Sc2ZrGaC in P4/mmm, on the lattice of Sc2TiGaC by HSE (remark: without LO-TO splitting) => highest-frequency Γ mode without LO–TO splitting 801 cm⁻¹
rhombohedral In3Al2AsSb4 in R3m, rhombohedral, at 2 GPa by GGA-PBEsol (remark: without LO-TO splitting) => highest-frequency Γ mode without LO–TO splitting 357 cm⁻¹
trigonal KMgPCl6 in P312, trigonal by GGA-PBEsol (remark: without LO-TO splitting) => highest-frequency Γ mode without LO–TO splitting 371 cm⁻¹
LuScTe2BrCl in Pmm2, +3% biaxial strain in the (001) plane by r2SCAN+D3(BJ) (remark: without LO-TO splitting) => highest-frequency Γ mode without LO–TO splitting 261 cm⁻¹
rhombohedral MgCd3S2Se2 in R3m, rhombohedral, -2% biaxial strain in the (0001) plane by HSE (remark: without LO-TO splitting) => highest-frequency Γ mode without LO–TO splitting 320 cm⁻¹
TaPt2SSe5 in P3m1 by HSE06+D3(BJ) (remark: without LO-TO splitting) => highest-frequency Γ mode without LO–TO splitting 346 cm⁻¹
cubic mercury zinc selenide (HgZn3Se4) in P-43m, cubic, on the lattice of HgZn3S4 by Stillinger-Weber (force field) (remark: without LO-TO splitting) => highest-frequency Γ mode without LO–TO splitting 363 cm⁻¹
tetragonal chromium iron selenide (CrFeSe2) in P-4m2, tetragonal by r2SCAN+rVV10 (remark: not the ground state; doubtful; without LO-TO splitting) => highest-frequency Γ mode without LO–TO splitting 330 cm⁻¹
tetragonal gold gallium telluride (AuGa5Te8) in P-42m, tetragonal by GGA-PBEsol (remark: without LO-TO splitting) => highest-frequency Γ mode without LO–TO splitting 230 cm⁻¹
rutile MoO2, +2.4% shear strain between [110] and [001] by GGA-PBEsol (remark: without LO-TO splitting) => highest-frequency Γ mode without LO–TO splitting 619 cm⁻¹; vs experimental value: MoO2 (monoclinic, P21/c): highest zone-centre phonon = 740 cm⁻¹ (film, Raman spectroscopy)
rhombohedral rubidium tin phosphide (Rb4SnP2) in R-3m, rhombohedral by r²SCAN (remark: without LO-TO splitting) => highest-frequency Γ mode without LO–TO splitting 303 cm⁻¹
Sc2S in P4/nmm by HSE03 (remark: without LO-TO splitting) => highest-frequency Γ mode without LO–TO splitting 350 cm⁻¹
hexagonal vanadium cobalt germanide (VCoGe) in P6_3/mmc, hexagonal, -2.4% biaxial strain in the (0001) plane, other dimensions held by r²SCAN (remark: without LO-TO splitting) => highest-frequency Γ mode without LO–TO splitting 338 cm⁻¹
tetragonal indium gallium aluminum nitride (InGaAl2N4) in P-42m, tetragonal, +2.4% biaxial strain in the (110) plane by GGA-PBEsol (remark: without LO-TO splitting) => highest-frequency Γ mode without LO–TO splitting 644 cm⁻¹
Cd4SSeTe2 in R3m, at 3 GPa by r²SCAN (remark: without LO-TO splitting) => highest-frequency Γ mode without LO–TO splitting 224 cm⁻¹
tetragonal CaC4Se4 in I4_1/amd, tetragonal by GGA-PBEsol (remark: without LO-TO splitting) => highest-frequency Γ mode without LO–TO splitting 2089 cm⁻¹